Simulation summary

We ran r2SCAN on a neutral Ni vacancy (VNi) (site 2 of 8) in Ge1 Ni8 Si3 (Pm) (relative to the pure elements, supercell of 24 atoms) (remark: doubtful: it includes the strain energy of another functional's geometry) and found that its formation energy is 0.99 eV.
Experiment gives bulk Sb2 Se1 Te2 (R-3m) a band gap of 0.34 eV (296 K, optical transmission). When a (010) slab of Sb2 Se1 Te2 (Pm) (film 14.7 angstroms in thickness) is calculated with HSE06, the calculated smallest direct gap is 0.790 eV.
When a (100) slab of beta-NaFeO2-type MgSiN$_2$ (film 5.3 angstroms in thickness) is calculated with PBE+D3, the ionization potential is 4.67 eV.
When a (001) film of ZnPt (about 7 Å thick) is calculated with r2SCAN, the work function is 4.92 eV.
When Al3PAs2 (P3m1) is calculated with PBE, the transverse speed of sound in a polycrystal is 3.622 km/s and the elastic Debye temperature is 423.3 K.
We ran PBE on a (100) slab of Nb1 Re1 Si4 (C2/m) (film 15.9 angstroms in thickness) and found that its calculated band gap is 0.00 eV.
We ran PBE0@PBE on a (10$\bar{1}$0) slab of Na1 P1 Sr1 (P$\bar{6}$2m) (film 20.0 angstroms in thickness) and found that its calculated band gap is 1.87 eV.
When a nanosheet of S1 Se1 W1 (P$\bar{3}$m1) (3L) is calculated with PBEsol, the hole mass (harmonic mean over directions) is 0.652 m_e.
We ran PBEsol on a (100) slab of Al1 Ga2 P2 Sb1 (I$\bar{4}$m2) (film 4.1 angstroms in thickness) (remark: doubtful: it includes the strain energy of another functional's geometry) and found that its surface energy is 0.61 J/m2.
We ran r2SCAN on ThFe2CSi (Cmcm) and found that its density of states within about 0.2 eV of the Fermi level is 0.566 states/eV per atom.
We ran PBEsol on a (100) slab of Ge1 O4 Si1 (Pmn2$_1$) (film 5.6 angstroms in thickness) and found that its ionization potential is 8.01 eV.
We ran SevenNet-l3i5 (machine-learned potential) on Cd2SiO4 (Pbam) and found that its volume is 11.3 Å³/atom.
We ran RPBE on a neutral H interstitial in La2Sb (I4/mmm) (30-atom cell, Sb-rich) (remark: doubtful: it includes the strain energy of another functional's geometry) and found that its formation energy is -0.63 eV.
We ran r2SCAN on YAlF6 (P4/mmm) and found that its density is 2.971 g/cm³, its mean distance to the nearest neighbour is 1.879 Å, its mean distance from Y to its 6 nearest neighbours is 2.138 Å and its mean distance from Al to its 6 nearest neighbours is 1.868 Å.
When a nanosheet of Ge2 S5 Se1 Sn1 is calculated with PBE (remark: doubtful), the ionization potential is 6.46 eV.
When a (11$\bar{2}$0) slab of As1 In2 N1 (R3m) (film 7.7 angstroms in thickness) is calculated with r2SCAN (remark: doubtful: it includes the strain energy of another functional's geometry), the surface energy is 0.37 J/m2.
When C substituting for N (site 2 of 2) in BN (P-6m2) (7.14% C) is calculated with r2SCAN, the net spin moment of the cell is 1 μB and the largest spin moment on one atom is 0.319 μB.
When a (100) slab of Mo1 Ta1 W1 (I4mm) (film 6.4 angstroms in thickness) is calculated with PBE, the density of states within about 0.2 eV of the Fermi level is 0.794 states/eV per atom.
We ran PBEsol on SrLiSn (P63/mmc) and found that its density of states within about 0.4 eV of the Fermi level is 0.227 states/eV per atom.
When a neutral Mo vacancy (VMo) (site 3 of 5) in Mo7 N8 W1 (Cm) (32-atom simulation cell) is calculated with LDA, the density of states within about 0.4 eV of the Fermi level is 0.452 states/eV per atom.
When Co1 Hf1 Ni1 Si2 (I$\bar{4}$m2) is calculated with PBEsol, the lattice constant a is 3.680 Å, the lattice constant c is 9.656 Å, the density is 8.945 g/cm³, the mean distance to the nearest neighbour is 2.356 Å and the shortest distance between two atoms is 2.234 Å.
We ran MACE-MPA-0 (machine-learned potential) on ZrSc3InGa (P3m1) and found that its shear modulus (Hill average) is 40.24 GPa, its Young's modulus (Hill average) is 101.6 GPa, its highest zone-centre vibration of the computed cell is 232.8 cm⁻¹ and its energy of mixing from Sc4InGa and Zr4InGa in the P-6m2 structure is 7.531 meV/atom.
In the lab, Al0.5In0.5P (alloy, F-43m) shows a smallest direct gap of 2.69 eV (film, 5 K). We ran r2SCAN on Pb replacing In (PbIn) in CuPt-type InAlP$_2$ (site fraction 1/7) and found that its calculated widest gap near the Fermi level is 0.843 eV and its calculated gap between filled and empty levels is 0.162 eV.
We ran LDA on Hf1 N4 Ti5 Zr2 (Amm2) (remark: doubtful: it includes the strain energy of another functional's geometry) and found that its energy of mixing from Zr3Ti5N4 and Hf3Ti5N4 in the Amm2 structure is -0.163 meV/atom.